Calculated properties

formula & symmetry & method & slope of ω(P) for the highest-energy phonon [cm-1/GPa] & Grüneisen parameter γi of the highest-wavenumber mode & γ_min for phonon modes with ω ≥ 50 cm-1 & bulk modulus [GPa] & measured \\
\hline
Ba2Gd2O5 & P4mm & r2SCAN & 11.1 & 1.14 & -1.47 & 66 & - \\
Sr3HoRhO6 & R-3c, rhombohedral & r2SCAN & 4.7 & 0.94 & 0.92 & 118 & - \\
Ni8Ir & I4/mmm, tetragonal & r2SCAN & 2.6 & 2.13 & 1.4 & 230 & - \\
VOCl & Pmmn, orthorhombic & r2SCAN+U+rVV10 & 7.9 & 0.40 & -0.4 & 31 & - \\
α-B2O3 & P3_121, trigonal & r2SCAN & -0.6 & -0.02 & -0.53 & 43 & B2O3 (Cmc21): bulk modulus = 169 GPa (powder, synchrotron X-ray diffraction in a diamond anvil cell) \\
beta-KSiH3 & Pnma & r2SCAN & 12.7 & 0.09 & 0.05 & 13 & - \\
Sr6CdHf(BO3)6 & R-3 & r2SCAN & 3.6 & 0.21 & -0.12 & 77 & - \\
Hg2SnSiP4 & I-4 & r2SCAN & 8.7 & 1.44 & 0.81 & 74 & - \\